First-principles data

We ran r2SCAN + SOC on AgCo<sub>2</sub>Y<sub>3</sub> [P4/mmm] and found that its magnetocrystalline anisotropy constant is -0.16 MJ/m³ and its MAE is -0.063 meV per magnetic atom.
We ran r2SCAN + SOC on MnAlGe [Amm2] and found that its magnetocrystalline anisotropy constant is 0.11 MJ/m³ and its MAE is 0.034 meV per magnetic atom. When MnAlGe (P4/nmm) is measured, the magnetic anisotropy constant is 0.97 MJ/m³ (before correction for the dipole–dipole interaction energy, extrapolated to 0 K, by magnetisation measurements, on a single crystal).
We ran HSE06 + SOC on monoclinic As<sub>2</sub>Zn and found that its intrinsic Seebeck coefficient along the direction of highest electrical conductivity at 600 K is -6 uV/K.
When Bi<sub>2</sub>Ge<sub>3</sub>S<sub>6</sub> [R3m] is calculated with r2SCAN + SOC (remark: The undoped crystal's own electrons and holes change the coefficient by 10 μV/K or more up to 10²¹ per cm³ at 300 K, up to 10²¹ at 600 K and up to 10²¹ at 900 K, and the second set's often at heavier doping and lower temperature too. Those values, of which some even have their sign reversed, hang on the overlap, and on giving electrons and holes the same relaxation time. r2SCAN can close a real gap. HSE06 gives these bands no gap), the intrinsic Seebeck coefficient along the c axis at room temperature is 14 uV/K, the intrinsic Seebeck coefficient along the c axis at 600 K is 26 uV/K and the intrinsic Seebeck coefficient along the c axis at 900 K is 40 uV/K.
When a-Ge<sub>0.36</sub>Sb<sub>0.32</sub>Te<sub>0.32</sub> is calculated with r2SCAN with HSE06's shift (remark: a learned potential made the glass; this method failed a lab check: Tauc gap, between like materials), the calculated Tauc band gap is 0.272 eV.
When recoil-free γ-ray resonance absorption by gold-197 in Au<sub>2</sub>Er [I4/mmm] is calculated with r2SCAN, the quadrupole splitting (QS) at the Au site is -1.34 mm/s, the V<sub>zz</sub>(Au) is -12.6 ×10²¹ V/m² and the electric field gradient asymmetry η at the gold nucleus is 0.00.
When CaIrLaO<sub>6</sub> [P-31c] is calculated with r2SCAN, the V<sub>zz</sub>(Ir) is 10.7 ×10²¹ V/m², the electric field gradient asymmetry η at the iridium nucleus is 0.00, the unsigned quadrupole coupling constant (QCC) of Ir is 212 MHz and the highest zero-field quadrupole resonance frequency of the Ir nuclei is 106 MHz.
We ran r2SCAN+rVV10 on a film of rhombohedral NiS (11-20) on cubic HfRu (110) and found that its separation work is 2.97 J/m^2, its d<sub>min</sub> (film–substrate) is 2.26 Å and its CPD is 0.89 eV.
We ran HSE06 + SOC on free holes in Ba<sub>2</sub>BiLuO<sub>6</sub> [R-3] and found that its S (900 K, doping 1e+18 cm⁻³) is 844 uV/K, its S (900 K, doping 1e+19 cm⁻³) is 646 uV/K, its S (900 K, doping 1e+20 cm⁻³) is 448 uV/K and its S (900 K, doping 1e+21 cm⁻³) is 252 uV/K.
We ran r2SCAN+rVV10 on BiCl<sub>6</sub>HgNa [P-31c] and found that its V<sub>zz</sub>(Hg) is 1.67 ×10²¹ V/m², its electric field gradient asymmetry η at the mercury nucleus is 0.00, its unsigned quadrupole coupling constant (QCC) of Hg is 15.6 MHz and its highest zero-field quadrupole resonance frequency of the Hg nuclei is 7.80 MHz.
We ran r2SCAN on recoil-free γ-ray resonance absorption by gold-197 in AuMg<sub>8</sub>Rh<sub>2</sub> [C2/m] and found that its quadrupole splitting (QS) at the Au site is -1.63 mm/s, its V<sub>zz</sub>(Au) is -13.6 ×10²¹ V/m² and its electric field gradient asymmetry η at the gold nucleus is 0.91.
When F<sub>8</sub>Hg<sub>2</sub>RbTl [P2/m] is calculated with r2SCAN, the V<sub>zz</sub>(Hg) is -37.6 ×10²¹ V/m², the electric field gradient asymmetry η at the mercury nucleus is 0.47, the unsigned quadrupole coupling constant (QCC) of Hg is 352 MHz and the highest zero-field quadrupole resonance frequency of the Hg nuclei is 182 MHz.
When the 189Os Mössbauer spectrum of LiOsWO6 [P42nm] is calculated with r2SCAN, the eQV_zz(Os) is 4.35 mm/s, the V<sub>zz</sub>(Os) is 6.11 ×10²¹ V/m² and the electric field gradient asymmetry η at the osmium nucleus is 0.22.
We ran r2SCAN + SOC on electron carriers in orthorhombic-I O<sub>2</sub>Zr and found that its highest power factor normalised by the relaxation time at 900 K is 28 ×10¹⁰ W/(m K² s).
We ran r2SCAN + SOC on CoCr<sub>2</sub>Rh [Pmmm] and found that its magnetocrystalline anisotropy constant is 1.01 MJ/m³ and its MAE is 0.11 meV per magnetic atom.
We ran r2SCAN on Na<sub>2</sub>O<sub>12</sub>SrV<sub>4</sub> [P4/nbm] (at 300 K) and found that its 90% quantile of the κ<sub>L</sub>-weighted phonon frequency distribution for a 100 nm grain size is 309 cm⁻¹.